DFT results

1. Zr3SiO8 in I-42m: DFT (r2SCAN) magnetic moment 0.00 μB/atom
2. ZnGa$_2$TeS$_3$ in P2/m: r2SCAN+rVV10 magnetic moment 0.00 μB/atom
3. InSb$_4$Se$_7$ in P$\bar{3}$m1: r2SCAN+rVV10 magnetic moment 0.00 μB/atom
4. Zr$_6$Co$_2$N in P2$_1$/c: DFT (r2SCAN) magnetic moment 0.00 μB/atom
5. NiSn(BO$_3$)$_2$ in R$\bar{3}$: r2SCAN+U (remark: the magnetic order is undecided) magnetic moment 0.20 μB/atom
6. PrSi in Pnma: DFT (r2SCAN) (remark: 4f moments left out) magnetic moment 0.00 μB/atom [expt.: saturation moment per atom 1.44 μB (FeB-type orthorhombic, single crystal, 2 K, isothermal magnetisation)]
7. Pd3Pb2Sb in P63/mmc: r2SCAN+rVV10 magnetic moment 0.00 μB/atom
8. Ti$_3$Bi$_2$ in R$\bar{3}$m: DFT (r2SCAN) magnetic moment 0.00 μB/atom
9. AuTl$_2$Sn$_3$ in Cm: DFT (r2SCAN) magnetic moment 0.00 μB/atom
10. Ti$_3$InO in Cmcm: DFT (r2SCAN) magnetic moment 0.00 μB/atom
11. Sm$_2$(CN$_2$)$_3$ in C2/m: DFT (r2SCAN) (remark: 4f moments left out) magnetic moment 0.00 μB/atom
12. Ti$_2$ZnN in P6$_3$/mmc: DFT (PBEsol) magnetic moment 0.00 μB/atom